Calculated properties

W3Si5C8 (P3m1)
functional: PET-OMat-S (machine-learned potential)
bulk elastic modulus: 217 GPa

BaLi2Sb2Sr (#164)
functional: PET-MAD-S 1.6 (machine-learned potential)
C44: 25.91 GPa
Hill-averaged Poisson ratio: 0.203
polycrystalline longitudinal elastic wave velocity v_l: 3.779 km/s
v_t (polycrystal): 2.307 km/s
Θ_D (elastic): 244.3 K

CaCu6Ge2 (#123)
functional: rMS-RPBEl
remark: doubtful: it includes the strain energy of another functional's geometry
ΔH_f: -0.17 eV per atom

Ba2Br2FH (#115)
functional: PBEsol
C13: 30.21 GPa
C33: 49.20 GPa
C44: 19.17 GPa
Hill-averaged Poisson ratio: 0.294
polycrystalline longitudinal elastic wave velocity v_l: 3.510 km/s
v_t (polycrystal): 1.897 km/s

I3OP (#31), +1.5% strain along [001], no Poisson relaxation
functional: DD-RSH-CAM
remark: doubtful: the differences between the cells may be largely numerical noise or rounding
calculated bandgap: 4.44 eV

Br6HfHg3Se2 (#14)
functional: PBEsol
harmonic average of the effective mass of holes over crystal directions: 1.177 m0

Fe3Pd (#10)
functional: PET-OMat-S (machine-learned potential)
mean atomic volume: 12.9 Å³/atom
lab value: Fe3Pd (Pm-3m): volume 13.91 Å³/atom (diffraction)

RhNiCu2Al4 (Immm)
functional: SevenNet-l3i5 (machine-learned potential)
v_t (polycrystal): 2.040 km/s
Θ_D (elastic): 292.5 K